First-principles data

Formula; Symmetry; Case; Theory; Remark; Volume [Å³ per atom]; experiment
B2 MgTl; -; +1.5% isotropic strain within the (001) plane; AM05; -; 24.1; unstrained MgTl (Pm-3m): volume = 23.88 Å³/atom (diffraction)
wurtzite InN; P63mc; -; WC; -; 15.6; volume = 15.39 Å³/atom (diffraction)
CoNi4Si10; R-3m; -; GFN1-xTB (tight binding); -; 14.6; -
Tl2MnGeTe4; I-42m, no. 121; -2.4% isotropic strain within the (001) plane; GGA-PBEsol; -; 28.2; unstrained Tl2MnGeTe4 (I-42m): volume = 30.70 Å³/atom (175 K, diffraction)
hexagonal GaN; -; -; GGA-PBE; -; 11.8; volume = 11.52 Å³/atom (diffraction)
shandite-type Ni3Sn2S2; -; +2% isotropic strain within the (11-20) plane; PET-MAD-S 1.6 (machine-learned potential); -; 16.8; unstrained Ni3Sn2S2 (R-3m): volume = 16.19 Å³/atom (diffraction)
nickeline (NiAs); P63/mmc, no. 194; +2% isotropic strain within the (10-10) plane; PET-OMat-S (machine-learned potential); -; 14.6; unstrained NiAs (P63/mmc): volume = 14.07 Å³/atom (diffraction)
Mo4SSe7; P3m1; +0.8% biaxial strain in the (0001) plane; PBE+D3(BJ); -; 19.7; -
V2STe2; P3m1, no. 156; -; GGA-PBE; -; 22.4; -
Sc2O2Se; I4/mmm, no. 139; -; RPBE; -; 15.5; -
Al2O3; R3m; -; PBE+D3; doubtful; 9.2; Al2O3 (R-3c): volume = 8.47 Å³/atom (diffraction)
Ti3C2; R3m; -; GFN1-xTB (tight binding); -; 11.6; -
ZrTaC2; R-3m, no. 166; -; MACE-MPA-0 (machine-learned potential); -; 12.0; -
RuBiFe2O6; R3, no. 146; -; MACE-MPA-0 (machine-learned potential); -; 12.4; -
CdMn5Se6; C2/m; -; GGA-PBE; not the ground state; 20.3; -
Mn2As; P4/nmm, no. 129; uniaxially strained by -2.4% along [110]; MACE-MPA-0 (machine-learned potential); -; 13.7; unstrained Mn2As (P4/nmm): volume = 14.86 Å³/atom (diffraction)
GaVC2; P3m1, no. 156; uniaxially strained by -2.25% along [0001]; GGA-PBE; -; 12.1; -
AlB3N4; Amm2, no. 38; -; DFT-LDA; -; 9.6; -
BaAl4; I4/mmm; +1.5% uniaxial strain along [001]; PET-OMat-S (machine-learned potential); -; 23.9; -
rutile TaO2; P42/mnm, no. 136; -; MACE-MPA-0 (machine-learned potential); -; 12.0; TaO2 (I41/a): volume = 11.31 Å³/atom (diffraction)
CaCu2Ge2; I4/mmm, no. 139; -; GGA-PBEsol; -; 17.0; -
cubic SrTiO3; -; uniaxially strained by +1.6% along [111]; rigid-ion Morse (force field); -; 12.2; unstrained SrTiO3 (Pm-3m): volume = 11.91 Å³/atom (diffraction)
MgCdZn2O4; Cm; +3% uniaxial strain along [010]; PET-OMat-S (machine-learned potential); -; 13.5; -
Al3PSb2; I-4m2, no. 119; -; GGA-PBEsol; -; 25.9; -